First-principles data

At the PBEsol+D3(BJ) level, Ge2SSe3 in Cm (-2.4% biaxial strain in the (001) plane) shows a total energy per atom referenced to zero strain of 8.304 meV atom⁻¹ and an average in-plane stress (tensile positive) of -2.077 GPa.
At the PET-OMat-S (machine-learned potential) level, intermetallic CoNi4Al5 in P4/mmm shows a V/N of 11.9 Å³ per atom.
According to SevenNet-l3i5+D3(BJ) (machine-learned potential), ZnScRbBr4Cl2 in C2 has an enthalpy of formation of -1.74 eV/atom.
According to r2SCAN, h-MgO in P63/mmc (at 8 GPa) has a V/N of 10.4 Å³ per atom. When MgO (Fm-3m) at ambient pressure is measured, the volume is 9.31 Å³/atom (296 K, diffraction).
At the r2SCAN+D3(BJ)-ATM level, KSrRhH6 in F-43m (+3% biaxial strain in the (110) plane, other dimensions held) (remark: without LO-TO splitting) shows a highest phonon wavenumber at q = 0 (without LO–TO splitting) of 1890 1/cm.
According to PET-OMAD-S (machine-learned potential), BaTiS3 in C2/m has a V/N of 22.0 Å³ per atom. In the lab, BaTiS3 (P63/mmc) shows a volume of 22.92 Å³/atom (diffraction).
At the EAM (force field) level, intermetallic Pt3Ni2Au in P4/mmm (at 10 GPa) (remark: without LO-TO splitting) shows a highest phonon wavenumber at q = 0 (without LO–TO splitting) of 250 1/cm.
At the WC level, GaAl3N2P2 in P3m1 (+4.5% biaxial strain in the (0001) plane, other dimensions held) shows a total energy per atom referenced to zero strain of 44.73 meV atom⁻¹ and an average in-plane stress (tensile positive) of 9.544 GPa.
At the r2SCAN level, intermetallic Au2Cd in Immm shows a lattice parameter a of 3.076 Å, a b lattice parameter of 4.016 Å, a unit-cell parameter c of 8.925 Å and a mean Cd-site bond distance (CN = 12) of 2.964 Å.
According to SevenNet-l3i5 (machine-learned potential), intermetallic TiIr7 in Fm-3m has a V/N of 14.4 Å³ per atom.
At the LDA level, CaLuGaSi in Amm2 (on the lattice of CaLaGaSi) shows a DOS near EF (about ±0.2 eV) of 0.670 states/eV per atom.
According to rev-vdW-DF2, 4H-SnS2 in P63mc (+4.5% biaxial strain in the (0001) plane) has a total energy per atom referenced to zero strain of 36.08 meV atom⁻¹ and an average in-plane stress (tensile positive) of 5.286 GPa.
At the GFN1-xTB (tight binding) level, 1T-niobium diselenide in P-3m1 (remark: without LO-TO splitting) shows a highest phonon wavenumber at q = 0 (without LO–TO splitting) of 273 1/cm.
At the r2SCAN level, Ta3TiC2P2 in P3m1 shows a crystallographic density Dx of 10.62 g cm⁻³, a ⟨dNN⟩ of 2.289 Å, a lattice parameter a of 3.267 Å, a unit-cell parameter c of 11.45 Å and a mean Ta-site bond distance (CN = 3) of 2.216 Å.
According to rVV10, Mo2V2SSe7 in P3m1 has a lowest q = 0 optical phonon frequency ν_opt (minus sign if imaginary) of 15.68 1/cm.
At the r2SCAN level, CaRhCoP2 (calcium rhodium cobalt phosphide) in I-4m2 (+4.5% shear strain between [110] and [001]) shows a ⟨dNN⟩ of 2.432 Å, a minimum first-shell coordination distance d_min of Rh of 2.305 Å and a longest Rh bond length in the first coordination shell of 2.329 Å.